First-principles data

PBE predicts that In3Ni3Sr [No. 59] has a cell length a of 4.219 Å, a unit cell dimension b of 7.662 Å and a unit cell dimension c of 8.506 Å.

PBE+D3(BJ) gives Mo4SSe5Te2 [P3m1] (P3m1 order with 12% unlike pairs) a cell length a of 3.315 Å, a unit cell dimension c of 25.75 Å, a mass density of 7.224 g cm⁻³ and a mean nearest-neighbour distance of 2.542 Å.

PBEsol predicts that Fe3RuSi4 [No. 146] (+1% biaxial strain in the (0001) plane) has a cell length a of 6.401 Å, a unit cell dimension c of 7.739 Å, a mass density of 6.912 g cm⁻³, a mean nearest-neighbour distance of 2.288 Å, a minimum first-shell coordination distance d_min of Si of 2.278 Å and a first-shell Si bond distance (max.) of 2.879 Å.

In experiments on unstrained CaP2Zn2 (P-3m1), a = 4.038, c = 6.836 Å (diffraction). PBEsol gives CaP2Zn2 [No. 164] (+1% biaxial strain in the (0001) plane) a cell length a of 4.026 Å, a unit cell dimension c of 6.695 Å, a mass density of 4.112 g cm⁻³, a mean nearest-neighbour distance of 2.524 Å, a minimum first-shell coordination distance d_min of Ca of 2.910 Å and a first-shell Ca bond distance (max.) of 2.910 Å.

PBEsol predicts that Pb2STe [No. 123] has a cell length a of 4.389 Å, a unit cell dimension c of 6.210 Å, a mass density of 7.971 g cm⁻³ and a mean nearest-neighbour distance of 3.103 Å.

PBE predicts that Sn3Ge3Si2 [P3m1] has a cell length a of 4.251 Å, a unit cell dimension c of 13.98 Å, a mass density of 4.781 g cm⁻³ and a mean nearest-neighbour distance of 2.535 Å.

In experiments on CoPt (P4/mmm) at ambient pressure, a = 2.691, c = 3.684 Å (diffraction). In experiments on CoPt (phase not stated) at ambient pressure, the density is 15.7 g/cm³ (X-ray density). PBEsol gives L10 CoPt (at 4.5 GPa) a cell length a of 2.644 Å, a unit cell dimension c of 3.631 Å, a mass density of 16.61 g cm⁻³, a mean nearest-neighbour distance of 2.606 Å, a minimum first-shell coordination distance d_min of Pt of 2.606 Å and a first-shell Pt bond distance (max.) of 2.644 Å.

When Al2Er3Ni6 (Im-3m) is measured, a = 8.88 Å (Ce3Ni6Si2 type). PBE predicts that Al2Er3Ni6 [No. 229] has a cell length a of 8.849 Å.

PBEsol predicts that Mg3Pd3As4 [P-43m] (+1.6% uniaxial strain along [111]) has a cell length a of 5.937 Å, a mass density of 5.492 g cm⁻³, a mean nearest-neighbour distance of 2.545 Å, a minimum first-shell coordination distance d_min of Mg of 2.768 Å, a first-shell Mg bond distance (max.) of 2.992 Å and an avg. transverse strain εT of -0.630 %.

In experiments on unstrained STi (NiAs type, P63/mmc), a = 3.3, c = 6.44 Å (X-ray diffraction). In experiments on unstrained STi (hexagonal, P63/mmc), the density is 4.46 g/cm³ (theoretical density). LDA predicts that STi [No. 194] (+1.5% biaxial strain in the (0001) plane) has a cell length a of 3.231 Å, a unit cell dimension c of 6.282 Å, a mass density of 4.674 g cm⁻³, a mean nearest-neighbour distance of 2.438 Å, a minimum first-shell coordination distance d_min of Ti of 2.438 Å and a first-shell Ti bond distance (max.) of 2.438 Å.

PBE predicts that BiSbAs2O10 [P-1] (-2% biaxial strain in the (100) plane) has a cell length a of 5.559 Å, a unit cell dimension b of 5.651 Å, a unit cell dimension c of 7.251 Å, a mass density of 5.276 g cm⁻³, a mean nearest-neighbour distance of 1.794 Å and a minimum first-shell coordination distance d_min of Bi of 2.058 Å.

PBEsol gives Ge3Si2Sn [No. 156] (-0.5% uniaxial strain along [1-100]) a cell length a of 4.045 Å, a unit cell dimension c of 9.954 Å, a mass density of 4.609 g cm⁻³, a mean nearest-neighbour distance of 2.433 Å, a minimum first-shell coordination distance d_min of Ge of 2.399 Å and a first-shell Ge bond distance (max.) of 2.637 Å.

PBE+U gives CoFe2Gd2Si9 [No. 63] a cell length a of 12.62 Å, a unit cell dimension b of 6.944 Å and a unit cell dimension c of 9.288 Å.

PBEsol gives ClCsIK [No. 123] (at 2 GPa) a cell length a of 4.923 Å, a unit cell dimension c of 6.623 Å, a mass density of 3.458 g cm⁻³, a mean nearest-neighbour distance of 3.311 Å, a minimum first-shell coordination distance d_min of Cl of 3.311 Å and a first-shell Cl bond distance (max.) of 3.481 Å.

PBE predicts that GaGe11Ho2Mn12 [No. 183] has a cell length a of 5.173 Å and a unit cell dimension c of 16.28 Å.

PBEsol predicts that CN4Nb4W [No. 156] has a cell length a of 2.930 Å, a unit cell dimension c of 14.24 Å, a mass density of 9.782 g cm⁻³ and a mean nearest-neighbour distance of 2.186 Å.

PBE+U gives B3CoNa3O7 [No. 2] a cell length a of 3.642 Å, a unit cell dimension b of 9.329 Å and a unit cell dimension c of 10.40 Å.

PBEsol predicts that Zn5S4Se [R3m] (+1% uniaxial strain along [0001]) has a cell length a of 3.816 Å, a unit cell dimension c of 47.47 Å, a mass density of 4.445 g cm⁻³, a mean nearest-neighbour distance of 2.338 Å, a minimum first-shell coordination distance d_min of Se of 2.399 Å and a first-shell Se bond distance (max.) of 2.447 Å.

PBEsol predicts that CaNi2O4 [No. 88] (+1.2% biaxial strain in the (001) plane) has a cell length a of 5.675 Å, a unit cell dimension c of 9.391 Å, a mass density of 4.863 g cm⁻³, a mean nearest-neighbour distance of 1.897 Å, a minimum first-shell coordination distance d_min of Ca of 2.437 Å and a first-shell Ca bond distance (max.) of 2.437 Å.

PBEsol gives Ca2O6SnTi [No. 25] (at 4 GPa) a cell length a of 3.895 Å, a unit cell dimension b of 7.753 Å, a unit cell dimension c of 4.029 Å, a mass density of 4.678 g cm⁻³, a mean nearest-neighbour distance of 2.006 Å and a minimum first-shell coordination distance d_min of O of 1.799 Å.

PBEsol predicts that a 2D sheet of C has a cell length a of 2.459 Å, a mean nearest-neighbour distance of 1.419 Å, a thickness between the outermost atoms of 0.000 Å, a minimum first-shell coordination distance d_min of C of 1.419 Å and a first-shell C bond distance (max.) of 1.419 Å.

As measured, unstrained TiBr3 (P63/mcm) has a = 6.595, c = 6.095 Å (powder). As measured, unstrained TiBr3 (phase not stated) has a density of 4.24 g/cm³ (293 K, pycnometry). PBE+D3(BJ) predicts that beta-TiBr3 [P63/mcm] (+2.4% biaxial strain in the (0001) plane) has a cell length a of 6.710 Å, a unit cell dimension c of 5.877 Å, a mass density of 4.168 g cm⁻³, a mean nearest-neighbour distance of 2.563 Å, a minimum first-shell coordination distance d_min of Ti of 2.563 Å and a first-shell Ti bond distance (max.) of 2.563 Å.

Experimentally, BaAlSiH (P3m1) has a = 4.309 Å (powder). PBEsol gives BaAlSiH [P3m1] a cell length a of 4.307 Å, a unit cell dimension c of 5.085 Å, a mass density of 3.931 g cm⁻³, a mean nearest-neighbour distance of 2.144 Å, a minimum first-shell coordination distance d_min of H of 1.750 Å and a first-shell H bond distance (max.) of 1.750 Å.

Measurements on BaFPZn (P4/nmm) find a = 4.156 Å (powder). PBE gives BaFPZn [No. 129] a cell length a of 4.171 Å, a unit cell dimension c of 9.520 Å, a mass density of 5.067 g cm⁻³ and a mean nearest-neighbour distance of 2.578 Å.

Experimentally, unstrained O3W (P21/c) has a density of 7.16 g/cm³. Experimentally, unstrained O3W (P6/mmm) has a = 7.298, c = 3.899 Å (powder, diffraction). PBEsol predicts that h-O3W [No. 191] (-0.8% uniaxial strain along [0001]) has a cell length a of 7.412 Å, a unit cell dimension c of 3.778 Å, a mass density of 6.426 g cm⁻³, a mean nearest-neighbour distance of 1.898 Å, a minimum first-shell coordination distance d_min of W of 1.889 Å and a first-shell W bond distance (max.) of 1.908 Å.

PBE+D3(BJ) predicts that Hf3S6Se2Zr [No. 8] (-2.4% biaxial strain in the (100) plane) has a cell length a of 24.37 Å, a unit cell dimension b of 3.552 Å, a unit cell dimension c of 6.134 Å, a mass density of 6.311 g cm⁻³, a mean nearest-neighbour distance of 2.541 Å and a minimum first-shell coordination distance d_min of Hf of 2.516 Å.

Experiment gives unstrained GeTe (R3m) a = 4.163 Å (powder X-ray diffraction) and a density of 6.14 g/cm³. PBEsol gives α-GeTe [R3m] (+1.6% biaxial strain in the (11-20) plane) a cell length a of 4.206 Å, a unit cell dimension c of 10.65 Å, a mass density of 6.185 g cm⁻³, a mean nearest-neighbour distance of 2.828 Å, a minimum first-shell coordination distance d_min of Ge of 2.828 Å and a first-shell Ge bond distance (max.) of 3.211 Å.

PBEsol gives F6Fe2LiNa [No. 38] (+0.5% uniaxial strain along [100]) a cell length a of 7.437 Å, a unit cell dimension b of 2.826 Å, a unit cell dimension c of 10.16 Å, a mass density of 3.973 g cm⁻³, a mean nearest-neighbour distance of 2.073 Å and a minimum first-shell coordination distance d_min of F of 2.028 Å.

In experiments on O4Ru (phase not stated), the density is 3.28 g/cm³. r2SCAN+D3(BJ) predicts that O4Ru [No. 218] has a cell length a of 8.344 Å, a mass density of 3.774 g cm⁻³, a mean nearest-neighbour distance of 1.688 Å, a minimum first-shell coordination distance d_min of O of 1.688 Å and a first-shell O bond distance (max.) of 1.689 Å.

PBE predicts that MoTi [No. 65] has a cell length a of 3.178 Å, a unit cell dimension b of 4.667 Å, a unit cell dimension c of 4.300 Å, a mass density of 7.489 g cm⁻³, a mean nearest-neighbour distance of 2.673 Å and a minimum first-shell coordination distance d_min of Ti of 2.673 Å.

Experimentally, unstrained ZrO2 (tetragonal, P42/nmc) has a = 5.11 Å (face-centred fluorite-type cell) and a density of 6.09 g/cm³ (ceramic, Y2O3-stabilised). PBEsol gives ZrO2 [P42/nmc] (-1% biaxial strain in the (001) plane) a cell length a of 3.551 Å, a unit cell dimension c of 5.199 Å, a mass density of 6.242 g cm⁻³, a mean nearest-neighbour distance of 2.067 Å, a minimum first-shell coordination distance d_min of O of 2.067 Å and a first-shell O bond distance (max.) of 2.067 Å.

PBE gives GeSi [No. 25] (+2.4% biaxial strain in the (001) plane) a cell length a of 4.056 Å, a unit cell dimension b of 8.117 Å, a unit cell dimension c of 5.489 Å, a mass density of 3.702 g cm⁻³, a mean nearest-neighbour distance of 2.424 Å and a minimum first-shell coordination distance d_min of Ge of 2.436 Å.